Calculated properties

- Fe4Mn (R-3m): DFT-r2SCAN (remark: doubtful) atomic volume 12.4 Å^3/atom
- VTaSi (P4/nmm), (100) surface, 12.3 Å slab: r2SCAN+SOC surface energy γ 2.94 J/m²
- MgBa2SeO6 (Fm-3m), V_O⁰ defect, 40 atoms per supercell, pure elements as reference: SevenNet-0 (machine-learned potential) E_f 2.14 eV
- LiPb5Cd2Te8 (P1), far pair: DFT (LDA) (remark: doubtful: it includes the strain energy of another functional's geometry) E_int of the pair (< 0 for attraction) -0.043 eV
- CaRhCoP2 (I-4m2), (100) surface, 5.8 Å film: DFT-PBEsol WF 4.21 eV
- Mn5Si3-type Y5Si3, Co_Si defect, substituted fraction x = 1/12: DFT-PBEsol substitution energy 2.33 eV
- hR24-tungsten triboride (R-3m), vanadium substitutional on W, dopant: V, 12.5%: DFT-HSE06 density of states within about 0.4 eV of the Fermi energy 0.077 states/eV per atom
- Mo3Ir (Pm-3n), Au substituting for Mo, 1 in 24: MS-PBEl density of states within about 0.4 eV of the Fermi energy 0.900 states/eV per atom
- Mo4Ta5 (I4/mmm), (110) surface, 20.4 Å slab: DFT-r2SCAN surface energy γ 2.77 J/m²
- Cu2AsO4 (I4_1/amd), O_i⁰ defect, 28 atoms per supercell, pure elements as reference: DFT-r2SCAN E_f 0.78 eV
- Pt2FeTa (I4/mmm): EAM (force field) bulk modulus 227 GPa
- Y3PS2 (P-3m1), P_i⁰ defect, 24 atoms per supercell, pure elements as reference: DFT (LDA) (remark: doubtful: it includes the strain energy of another functional's geometry) E_f 1.90 eV
- AlPt6Sc (P4/mmm), B_i⁰ defect, 32 atoms per supercell, pure elements as reference: DFT-HSE06 (remark: doubtful: it includes the strain energy of another functional's geometry) E_f -0.67 eV
- ordered In0.125Ga0.25Al0.625As (Cm), B_Al defect (site 1 of 5), substituted fraction x = 1/10: DFT-PBEsol substitution energy 2.04 eV
- BaSrGe3 (Cmcm), (001) surface, 8.4 Å film: DFT-r2SCAN surface energy γ 0.53 J/m²
- NbHf2C3 (P-3m1), (10-10) surface, 11.1 Å slab: DFT-PBEsol surface energy γ 3.84 J/m²
- AlGa2N2P (P6_3mc): HISS density of states within about 0.4 eV of the Fermi energy 0.015 states/eV per atom
- ZnAg4 (C2/m), (001) surface, 9.0 Å slab: DFT-r2SCAN calculated bandgap 0.00 eV
- ordered Cd0.2Hg0.6Zn0.2Se (Imm2), (010) surface, 8.5 Å slab: SG4 ionization energy 5.26 eV
- BaIrNiSi2 (I-4m2), Pt substituting for Ni, 1 in 5: DFT (LDA) (remark: doubtful: it includes the strain energy of another functional's geometry) substitution energy -0.75 eV
- HgCaBr2 (R-3m): PET-OMat-S (machine-learned potential) (remark: doubtful: it relaxed to a cell whose proportions differ from the given one's by over 8%) atomic volume 41.6 Å^3/atom
- rutile ruthenium dioxide: rev-vdW-DF2 density of states within about 0.4 eV of the Fermi energy 0.681 states/eV per atom
- SrZnO2 (strontium zinc oxide) (Pnma), (100) surface, 5.8 Å slab: DFT-PBEsol (remark: doubtful: the cells may differ in a second way, such as a distortion that only some of them made, so their differences needn't come from the stated change) calculated bandgap 1.56 eV; vs observed: SrZnO2 (Pnma): band gap = 3.95 eV (nanostructure, optical absorption edge)
- MoMg3N4 (C2/m), V_N⁰ defect (site 2 of 3), 48 atoms per supercell: r2SCAN+D3(BJ)-ATM net μ_spin per cell 1 Bohr magnetons